Computed values

According to GW (G₀W₀@r2SCAN), the (110) surface plane of Sr2Ta2O7 (strontium pyrotantalate) [C2/m, monoclinic] (film thickness 5.6 Å) has a theoretical lowest direct band-gap energy E_dir of 6.585 eV. Experimentally, bulk Sr2Ta2O7 (Cmcm) has a band gap of 4.6 eV. According to r2SCAN meta-GGA, SnGeSi8 [P1, triclinic] has a cell parameter a of 3.934 angstrom, a b-axis length of 5.573 angstrom and a length of lattice vector c of 10.42 angstrom. According to rev-vdW-DF2, a (110) film of PtGe2 (platinum digermanide) (thickness ≈ 11 Å, Ni substituted for the outermost Pt) has a WF of 4.81 eV. At the r2SCAN+rVV10+SOC level, the (100) surface of Y3PSb2 [I4/mmm] (4.2 Å film) (remark: doubtful: it includes the strain energy of another functional's geometry) shows an E_surf of 1.11 J/m2. At the r2SCAN meta-GGA level, Zn substituting for Ni in AuNiBi [F-43m] (1 in 8) (remark: doubtful) shows an electronic density of states near the Fermi level (within about 0.4 eV) of 0.477 states/eV per atom. At the HSE06 hybrid DFT level, the (010) surface plane of La2S3 (lanthanum(III) sulfide) [C2/m, monoclinic] (film thickness 12.6 Å) shows a theoretical VBM–CBM gap of 3.20 eV. Experimentally, bulk La2S3 (phase not stated) has a band gap of 2.8 eV. At the HSE06 hybrid DFT level, the (010) surface plane of strontium calcium gallium germanide (Sr2CaGa2Ge2) [Immm, orthorhombic] (film thickness 4.6 Å) shows a theoretical VBM–CBM gap of 0.00 eV. At the HSE06 hybrid DFT level, Fe5Mn2Ni5 [C2/m] shows a net magnetization of 2.15 μB per atom. At the HLE17 level, a neutral Te-on-Rh antisite in KRhTe2 [R-3m] (28-atom cell) shows a theoretical largest gap near EF of 0.738 eV and a theoretical E_gap (HOMO-LUMO) of 0.000 eV. At the BEEF-vdW level, tin platinum selenide (SnPt3Se8) [P2/m, monoclinic] shows a theoretical E_gap (HOMO-LUMO) of 0.000 eV. According to r2SCAN meta-GGA, a (100) film of TiNiSi2 (about 11 Å thick (on the ordered crystal's own axes), with Hf for the outermost Ti) has an electronic density of states near the Fermi level (within about 0.2 eV) of 0.630 states/eV per atom. According to DFT (PBEsol), the (010) surface plane of lanthanum platinum silicide (La2PtSi2) [C2/m, monoclinic] (film thickness 4.3 Å) has an electronic density of states near the Fermi level (within about 0.2 eV) of 0.776 states/eV per atom. According to HSE06 hybrid DFT, RbCrS2O8 [P-3] has a cell parameter a of 4.829 angstrom and a length of lattice vector c of 8.558 angstrom. When RbCrS2O8 (P-3) is measured, a = 4.785, c = 8.368 Å (298 K, neutron powder diffraction). According to AM05, a Zr_Hf center (3-fold site) in Bi2Hf4SbP [P-3m1, trigonal] (25% Zr-doped) has an electronic density of states near the Fermi level (within about 0.4 eV) of 0.308 states/eV per atom. At the DFT (PBEsol) level, a neutral V_Si center (site 2 of 2) in tin silicide (Sn3Si2) [Imma, orthorhombic] (supercell of 30 atoms) shows an electronic density of states near the Fermi level (within about 0.4 eV) of 0.291 states/eV per atom. At the PET-MAD-S 1.6 (machine-learned potential) level, a Nb_Sc center (3-fold site) in Sc3C2Sb [P63/mmc, hexagonal] (1 out of 18) shows a substitutional energy of -0.62 eV.